Simulation summary

LDA predicts that orthorhombic calcium fluoride has a formation energy per atom of -4.17 eV/atom. Experiment gives CaF2 (fluorite, Fm-3m) a formation enthalpy of -1228 kJ/mol (298.15 K). PBEsol predicts that IrCoCuAl in F-43m has a formation energy per atom of -0.24 eV/atom. PET-OMat-S+D3(BJ) (machine-learned potential) predicts that aluminum nitride in Fm-3m has a formation energy per atom of -1.45 eV/atom. Measurements on AlN (P63mc) find a formation enthalpy of -311.1 kJ/mol (high-temperature oxide melt drop solution calorimetry). rVV10 predicts that Sc2MnFeAu8 in I4/mmm (remark: doubtful: it includes the strain energy of another functional's geometry) has a formation energy per atom of -0.35 eV/atom. RPA@r2SCAN predicts that Zr2TiS3H3Br3 in Cm has a formation energy per atom of -1.28 eV/atom. r2SCAN+rVV10 gives SnC2N2O2 in P-1 a formation energy per atom of -0.54 eV/atom. HSE06 gives CsRbLi2HfSe4 in P2 a formation energy per atom of -1.46 eV/atom. LDA gives TlSnSe3 in P-31m a formation energy per atom of -0.15 eV/atom. BLYP gives ZrRuN in P4/nmm a formation energy per atom of -0.99 eV/atom. PBEsol predicts that Pd2P in Fm-3m has a formation energy per atom of -0.46 eV/atom. BEEF-vdW gives ordered Mg0.4Cd0.6S0.4Se0.6 in R3m a formation energy per atom of -0.93 eV/atom. r2SCAN predicts that TiSeTe in P6_3mc (remark: doubtful: it includes the strain energy of another functional's geometry) has a formation energy per atom of -1.06 eV/atom. r2SCAN+rVV10 predicts that Co2Ni4AlGe5 in I4/mmm has a formation energy per atom of -0.08 eV/atom. OFR2 gives HfSc3Ga4Sb4 in I4mm a formation energy per atom of -0.50 eV/atom. PBEsol gives RhZnSn in F-43m a formation energy per atom of -0.30 eV/atom. WC predicts that Cu2GaScTe4 in I-4 (remark: doubtful: it includes the strain energy of another functional's geometry) has a formation energy per atom of -0.31 eV/atom. PBEsol predicts that BaRhSi3 in I4mm has a formation energy per atom of -0.62 eV/atom. r2SCAN+rVV10+SOC predicts that ordered Hf0.5Zr0.5Ta2 in F-43m has a formation energy per atom of 0.10 eV/atom. r2SCAN gives Mg4NbVAs6 in Cm a formation energy per atom of -0.42 eV/atom. PBEsol predicts that ordered In0.75Al0.25As0.75Sb0.25 in Pmm2 has a formation energy per atom of -0.19 eV/atom. PET-OMAD-S (machine-learned potential) predicts that ordered InP0.6Sb0.4 in Imm2 has a formation energy per atom of -0.12 eV/atom. r2SCAN predicts that YCuIn5 in P4/mmm has a formation energy per atom of -0.30 eV/atom. r2SCAN gives Ca2Rh3Li in R-3m a formation energy per atom of -0.37 eV/atom. SevenNet-l3i5 (machine-learned potential) gives Ti4MoCu3 in P4/mmm a formation energy per atom of -0.10 eV/atom.